AuYOSe (Cmme), sulfur-on-oxygen substitution (S_O), 1 out of 8 / optB88-vdW (remark: doubtful: it includes the strain energy of another functional's geometry) / substitutional energy: 4.5 eV
Ni4Cu5 (I4/mmm), (100) surface, 11.2 Å film / DFT-PBEsol / magnetization M: 0.1 μB/atom
AgPd2V (P4/mmm), copper-on-palladium substitution (Cu_Pd), 1 out of 16 / HSEsol / density of states within about 0.4 eV of the Fermi energy: 0.571 states/eV per atom
Y2Rh3Si (P63/mmc), (10-10) surface, 4.7 Å film / optB88-vdW / vacuum work function: 3.4 eV
Co9Nb2Ta, (0001)-cut slab, ~12 Å thick, indexed on the ordered crystal's axes / optB86b-vdW / magnetization M: 0.4 μB/atom
LaInOSe2 (P4/nmm) / MACE-MPA-0 (machine-learned potential) / volume per atom: 23 Å³ per atom
Hg5CdMg2S8 (I-42m) / PET-MAD-S 1.6 (machine-learned potential) / formation energy: -0.7 eV per atom
CrPS4 (C2/m) / rev-vdW-DF2 / maximum atom-resolved spin moment: 2.773 μ_B; vs expt.: ordered moment 2.8 μB (for Cr, give or take 0.1, at 3 K, by neutron diffraction, on a powder)
InScTe2 (R3m) / DFT-r2SCAN / density of states within about 0.4 eV of the Fermi energy: 0.218 states/eV per atom
Fe5Al8 (I-43m), In substituting for Al (11-fold site), 1 in 16 / DFT-r2SCAN / density of states within about 0.4 eV of the Fermi energy: 0.377 states/eV per atom / spin polarisation in the vicinity of the Fermi level: -36.85 % / total spin moment per cell: 16.62 μ_B / maximum atom-resolved spin moment: 2.326 μ_B
Zn5Au6Mg (C2/m), neutral nitrogen at an interstitial site (N_i), vs. pure elements, 24 atoms/cell / DFT-HSE06 (remark: doubtful: it includes the strain energy of another functional's geometry) / energy of formation: 2.8 eV
AlZn2SbO6 (R3) / DFT-r2SCAN / volume per atom: 10 Å³ per atom
Mo2AlTlO8 (P-3m1), neutral vacant oxygen site (Vac_O) (2-fold site), supercell of 36 atoms / evGW0@r²SCAN / calculated energy separation between the highest filled and lowest empty states: 4.149 eV
Na2RbSbO4 (I222) / DFT-HSE06 / calculated band gap: 4.5 eV
Hf3Zr2CN4 (C2/m), neutral Hf vacancy (site 1 of 2), 30-atom cell / DFT-PBEsol / density of states within about 0.4 eV of the Fermi energy: 0.235 states/eV per atom
CrGdO3(100) surface (Pnma), 11.0 Å thick film / DFT-PBEsol (remark: not the ground state) / maximum atom-resolved spin moment: 6.889 μ_B
Nb5Se4 (I4/m), vanadium-on-niobium substitution (7-fold site), 1 out of 15 / WC / density of states within about 0.4 eV of the Fermi energy: 0.599 states/eV per atom
Hg5BeTe6(010) surface (Cm), 20.2 Å thick film / HSEsol / ionization potential: 5.3 eV
CdBe4Te5 (I-4m2) / DFT-HSE06 / electron effective mass: 0.37 m₀
4H-PbI2 (P63mc), sheet, 1 layer / DFT (LDA) / electron affinity χ: 4.2 eV
PdMnYSi2, (100)-cut slab, thickness ≈ 8 Å / SOGGA / density of states within about 0.2 eV of the Fermi energy: 0.836 states/eV per atom / spin polarisation in the vicinity of the Fermi level: -15.47 % / maximum atom-resolved spin moment: 3.145 μ_B
tetragonal MoFeSr2O6 (I4/m) / DFT-HSE06 / density of states within about 0.4 eV of the Fermi energy: 0.151 states/eV per atom / spin polarisation in the vicinity of the Fermi level: -99.99 % / maximum atom-resolved spin moment: 4.032 μ_B
Mg2GeO4 (I4_1/amd), titanium-on-magnesium substitution (Ti_Mg), 1 out of 8 / PBEsol+SOC (remark: doubtful: the moment doesn't fit the electron count, so bands are partly filled on this k-mesh) / total spin moment per cell: 1.208 μ_B / maximum atom-resolved spin moment: 1.007 μ_B / highest atom-resolved orbital moment m_L in absolute value: 0.027 μ_B
rock-salt InSe (Fm-3m), Na substituting for In, 1 in 16 / DFT-r2SCAN / density of states within about 0.4 eV of the Fermi energy: 0.394 states/eV per atom